Task: estimate the rVV10 result for C7H8O2Te (P-1, #2).
Answer: calculated bandgap 1.85 eV

Q: What does HSE give for LaInCdTeSe2 (Pm, #6) (cell parameters taken from LaInZnTeSe2)?
A: The calculated bandgap is 1.73 eV.

Task: estimate the HSE result for Pb3ZnSe4 (P-43m, #215).
Answer: calculated bandgap 0.49 eV

Task: estimate the GGA-PBEsol result for Li6TaBiO8 (Fmm2) (-2% uniaxial strain along [010]).
Answer: calculated bandgap 2.08 eV

Q: What does r2SCAN+rVV10 give for InGeTe3 (P-31m, #162)?
A: The calculated bandgap is 0.72 eV.

Task: estimate the GW (G0W0@r2SCAN) result for rocksalt TlCl (Fm-3m, #225) (+1% (110) biaxial strain).
Answer: calculated bandgap 3.74 eV
When unstrained TlCl (Pm-3m) is measured, the band gap is 3.2 eV (single crystal, luminescence excitation spectra).

Q: What does r²SCAN give for Re3Pb (P4mm, #99)?
A: The calculated bandgap is 0.00 eV.

Task: estimate the PBEsol+DMFT result for V3W5 (Im-3m, #229) (-2.4% [111] uniaxial strain).
Answer: calculated bandgap 0.00 eV

Task: estimate the GGA-PBEsol result for MnNi2 (P2_1/m, #11) (-1.5% [100] uniaxial strain).
Answer: calculated bandgap 0.00 eV

Task: estimate the HSE12s result for Nb11V (Cmmm, #65) (remark: doubtful: it relaxed to a cell whose proportions differ from the given one's by over 8%).
Answer: calculated bandgap 0.00 eV

Q: What does OFR2 give for HfLi4Zn (F-43m, #216)?
A: The calculated bandgap is 0.00 eV.

Q: What does GGA-PBEsol give for Zn3CuO4 (P-43m, #215)?
A: The calculated bandgap is 0.00 eV.

Q: What does vdW-DF3-opt1 give for double perovskite Ba2YSbO6 (Fm-3m, #225) (strained +2.25% in shear between [110] and [001])?
A: The calculated bandgap is 3.94 eV.

Q: What does MS-PBEl give for Sn3Pb3Se5Te (P4mm, #99) (remark: doubtful: the cells may differ in a second way, such as a distortion that only some of them made, so their differences needn't come from the stated change)?
A: The calculated bandgap is 0.43 eV.

Task: estimate the vdW-DF2 result for Zr2TiS4Se2 (Cm).
Answer: calculated bandgap 0.39 eV

Q: What does HSE give for SiBi4Se7 (P-3m1)?
A: The calculated bandgap is 0.79 eV.

Q: What does vdW-DF2 give for Nb5Ag3 (Cmm2, #35)?
A: The calculated bandgap is 0.00 eV.

Task: estimate the HISS result for tetragonal PbTiO3 (strained +2.25% in shear between [110] and [001]).
Answer: calculated bandgap 3.81 eV

Task: estimate the GGA-PBEsol result for Cd2Pb2Se3Te (P3m1, #156).
Answer: calculated bandgap 0.71 eV

Task: estimate the r²SCAN result for KTaN2 (Fd-3m, #227).
Answer: calculated bandgap 1.88 eV
In the lab, KTaN2 (Pbca) shows a band gap of 2.5 eV (powder, diffuse reflectance).

Q: What does N12-SX give for CsTlCd2Sb2 (P-3m1, #164)?
A: The calculated bandgap is 0.00 eV.

Q: What does WC give for GeMg4O5 (I4/mmm) (at 10 GPa)?
A: The calculated bandgap is 0.00 eV.

Q: What does HSE give for A15 V3Ge (Pm-3n) (+1% uniaxial strain along [110])?
A: The calculated bandgap is 0.00 eV.
Experiment gives unstrained V3Ge (Pm-3n) a band gap of 0 eV (a metal, no gap).

Q: What does HSE give for KInBr3 (R-3) (on the lattice of KInCl3)?
A: The calculated bandgap is 1.53 eV.

Q: What does r²SCAN give for SnSiO4 (P312, #149) (P312-type order, 12% pairs of dissimilar atoms)?
A: The calculated bandgap is 2.66 eV.

Q: What does GGA-PBEsol give for Cs4TlSb3 (Pmm2) (on the lattice of Cs4TlBi3)?
A: The calculated bandgap is 0.00 eV.

Task: estimate the LDA (VWN) result for Ge4SeTe3 (Pm, #6) (-1.6% [100] uniaxial strain).
Answer: calculated bandgap 0.33 eV

Task: estimate the PBEsol+D3(BJ) result for Ca2Ag2PbSn3 (Cm, #8) (under 0.5 GPa pressure).
Answer: calculated bandgap 0.00 eV

Q: What does PBEsol+SOC give for MoPt3 (Pm-3m, #221) (-0.75% (001) biaxial strain)?
A: The calculated bandgap is 0.00 eV.

Q: What does vdW-DF2 give for Ba2LaRuO6 (R-3)?
A: The calculated bandgap is 0.26 eV.

Q: What does HSE give for Mg2HfTiN4 (P-1, #2) (P-1 configuration) (remark: doubtful: the cells may differ in a second way, such as a distortion that only some of them made, so their differences needn't come from the stated change)?
A: The calculated bandgap is 1.68 eV.

Task: estimate the M06 result for CdPb4S5 (I4/mmm, #139).
Answer: calculated bandgap 1.78 eV